Simulation summary

WC run on AlCuNi₂ [Pmmm, no. 47] (remark: doubtful: it includes the strain energy of another functional's geometry) finished: formation energy per atom = -0.36 eV/atom [observed: AlCuNi2 (alloy, Pm-3m): formation enthalpy = -155.6 kJ/mol (high-temperature direct reaction calorimetry)]
r²SCAN run on In₆La₅Sr [Immm, no. 71], neutral Sr-on-La antisite (Sr_La) (site 2 of 3), 24-atom simulation cell finished: electronic density of states near the Fermi level (within about 0.4 eV) = 0.641 states/eV per atom
GGA-PBEsol run on Ru7Rh2Pt5 [P3m1], Au substituting for Pt (site 2 of 5), 6.67% Au finished: electronic density of states near the Fermi level (within about 0.4 eV) = 1.155 states/eV per atom
r2SCAN+rVV10 run on K3Ta2FeO9 [P-3m1], neutral K vacancy (site 2 of 2), 30-atom cell finished: total spin moment per cell = 7 Bohr magnetons, highest spin magnetic moment among all atomic sites = 2.329 Bohr magnetons
GGA-PBEsol run on ordered Sn₀.₅Si₀.₅O₂ [Cmmm, no. 65], neutral H interstitial (Hᵢ), 24-atom simulation cell, with respect to the elemental phases finished: formation energy = 1.65 eV
r²SCAN run on ScTiTaO6 [P42nm], (100) surface, 4.7 Å film finished: specific surface energy = 1.09 J m⁻²
rev-vdW-DF2 run on BiSb₅Se₄S₂Te₃ [P1, no. 1] finished: formation energy per atom = -0.22 eV/atom
HSE run on PdIrNb₂Si₂ [Pmc2₁, no. 26], As at the Si position (As_Si) (site 1 of 2), 1 out of 8 finished: substitutional energy = 0.88 eV
LDA run on ZnNaSO₄F [C2/c, no. 15], neutral vacancy on the O sublattice (V_O) (site 2 of 2), 32-atom simulation cell, with respect to the elemental phases (remark: doubtful: it includes the strain energy of another functional's geometry) finished: formation energy = 3.11 eV
LDA run on Pd₅Ti₃ [P4/mmm, no. 123], Be at the Pd position (Be_Pd) (next to 2 Pd and 8 Ti), 20% Be doping finished: electronic density of states near the Fermi level (within about 0.4 eV) = 0.539 states/eV per atom
vdW-DF3-opt2 run on Ti₃Hf₃Ge₂Si [P6̄2m, no. 189], (101̄0) surface plane, 12.1-Å-thick slab finished: E_vac − EF = 4.04 eV
GGA-PBEsol run on Zn₄FeSc₅ [P4/mmm, no. 123] (remark: without LO-TO splitting) finished: ω_max(Γ) = 295 cm-1
SevenNet-0+D3(BJ) (machine-learned potential) run on InSb₂S₄F [C2/m, no. 12] finished: formation energy per atom = -0.78 eV/atom
HSE run on Mn₂MgO₈, two-dimensional (2D) nanosheet finished: calculated widest gap in the density of states around EF = 3.087 eV, calculated HOMO-LUMO energy gap ΔEHL = 3.087 eV
HSE run on ordered CdS₀.₇₅Se₀.₂₅ [C2/m, no. 12], (010) surface plane, 5.8-Å-thick slab finished: calculated energy gap = 0.00 eV
r2SCAN+rVV10 run on PtCa₂SrBa [P4/mmm, no. 123], neutral B interstitial (Bᵢ), 30-atom simulation cell, with respect to the elemental phases finished: formation energy = 1.45 eV
HSE run on V₃Ti [P4/nmm, no. 129], (100) surface plane, 4.5-Å-thick slab finished: electronic density of states near the Fermi level (within about 0.2 eV) = 0.692 states/eV per atom
SevenNet-l3i5 (machine-learned potential) run on EuCoRuSi2 [I-4m2] finished: polycrystalline shear modulus in the Voigt-Reuss-Hill approximation = 52.94 GPa, isotropic Young's modulus in the Voigt–Reuss–Hill (VRH) scheme = 136.1 GPa, mixing energy relative to EuRu₂Si₂ and EuCo₂Si₂ in the I4/mmm structure = 25.78 meV/atom, Poisson's ratio (Voigt–Reuss–Hill average) = 0.285, longitudinal sound velocity vl (polycrystalline) = 4.897 km s⁻¹, transverse sound velocity vt of the polycrystalline aggregate = 2.684 km s⁻¹
mBEEF run on Ir₆ZrHfB [F4̄3m, no. 216] finished: formation energy per atom = -0.87 eV/atom
SOGGA run on Al₂CuAgTe₄ [I4̄, no. 82], Bi at the Te position (Bi_Te), 1 out of 16 (remark: doubtful: it includes the strain energy of another functional's geometry) finished: substitutional energy = 1.55 eV
GGA-PBEsol run on TaHfVC₃ [P3m1, no. 156] finished: electronic density of states near the Fermi level (within about 0.4 eV) = 0.320 states/eV per atom
HSE run on GaCuZrS₃ [Cmcm, no. 63], neutral S-on-Cu antisite (S_Cu), 36-atom simulation cell finished: calculated widest gap in the density of states around EF = 0.938 eV, calculated HOMO-LUMO energy gap ΔEHL = 0.000 eV
HSE run on Al₄W [Cm, no. 8], Zn at the Al position (Zn_Al) (site 4 of 7), 1 out of 24 finished: electronic density of states near the Fermi level (within about 0.4 eV) = 0.270 states/eV per atom
MACE-MPA-0 (machine-learned potential) run on GaFeZr₄ [P4/mcc, no. 124], neutral C interstitial (Cᵢ), 24-atom simulation cell, with respect to the elemental phases finished: formation energy = -0.46 eV